First-principles data

| Formula | Space group | System | Functional | Mean lattice thermal conductivity at 300 K by the Boltzmann equation in a learned potential [W/(m K)] | Lattice thermal conductivity in its best direction at 300 K by the Boltzmann equation in a learned potential [W/(m K)] | Lattice thermal conductivity in its worst direction at 300 K by the Boltzmann equation in a learned potential [W/(m K)] | Ratio of the best direction's lattice thermal conductivity to the worst's at 300 K by the Boltzmann equation in a learned potential | Mean lattice thermal conductivity with one isotope of each element at 300 K by the Boltzmann equation in a learned potential [W/(m K)] | Mean width of the phonons, as a share of their frequency, at 300 K by the Boltzmann equation in a learned potential [%] | experiment |
|---|---|---|---|---|---|---|---|---|---|---|
| GaTlCs2Te4 | C2/c | temperature: 300 | Boltzmann equation in PET-MAD, on a structure that the potential relaxed and DFT didn't | 0.21 | 0.24 | 0.18 | 1.32 | 0.22 | 5.96 | - |
| ZnMg2O3 | P-3m1 | temperature: 300 | Boltzmann equation in PET-MAD, on a structure that the potential relaxed and DFT didn't | 11.65 | 13.15 | 8.64 | 1.52 | 12.04 | 2.04 | - |
| Ba4SbNSe | I4mm | temperature: 300 | Boltzmann equation in PET-MAD, on a structure that the potential relaxed and DFT didn't | 0.88 | 1.04 | 0.57 | 1.83 | 0.88 | 5.90 | - |
| CaO | P6_3/mmc | temperature: 300, grain: 20 | Boltzmann equation in PET-MAD, on a structure that the potential relaxed and DFT didn't | 41.24 | 57.20 | 33.26 | 1.72 | 42.36 | 1.23 | CaO (Fm-3m): thermal conductivity 14 W/(m K) (ceramic, pore-free) |
| Mg3Cs4Cl10 | I4/mmm | temperature: 300 | Boltzmann equation in PET-MAD, on a structure that the potential relaxed and DFT didn't | 1.10 | 1.32 | 0.65 | 2.04 | 1.11 | 5.55 | - |
| Mg2NaK3Si2O8 | Pca2_1 | temperature: 300 | Boltzmann equation in PET-MAD, on a structure that the potential relaxed and DFT didn't | 1.00 | 1.14 | 0.92 | 1.24 | 1.00 | 8.00 | - |
| GaCuTe2 | P-4m2 | temperature: 300 | Boltzmann equation in PET-MAD, on a structure that the potential relaxed and DFT didn't | 14.84 | 15.44 | 13.63 | 1.13 | 15.25 | 0.92 | GaCuTe2 (I-42d): thermal conductivity 8 W/(m K) (polycrystal, 295 K, laser flash with Dulong-Petit heat capacity) |
| NiLi2O2 | Immm | temperature: 300 | Boltzmann equation in PET-MAD, on a structure that the potential relaxed and DFT didn't | 28.01 | 50.65 | 14.44 | 3.51 | 29.21 | 1.32 | - |